* LaScOS<sub>2</sub> (space group P4/nmm, no. 129): MACE-MPA-0 (machine-learned potential) V/N 21 Å^3/atom
* C (space group Cmcm, no. 63): r²SCAN V/N 6 Å^3/atom [lab value: C (Fd-3m): volume 5.67 Å³/atom (283 K, diffraction)]
* Sc<sub>6</sub>CSb (space group R-3, no. 148): HISS V/N 21 Å^3/atom
* Nb<sub>2</sub>Mo<sub>5</sub> (space group R-3m, no. 166): r²SCAN V/N 16 Å^3/atom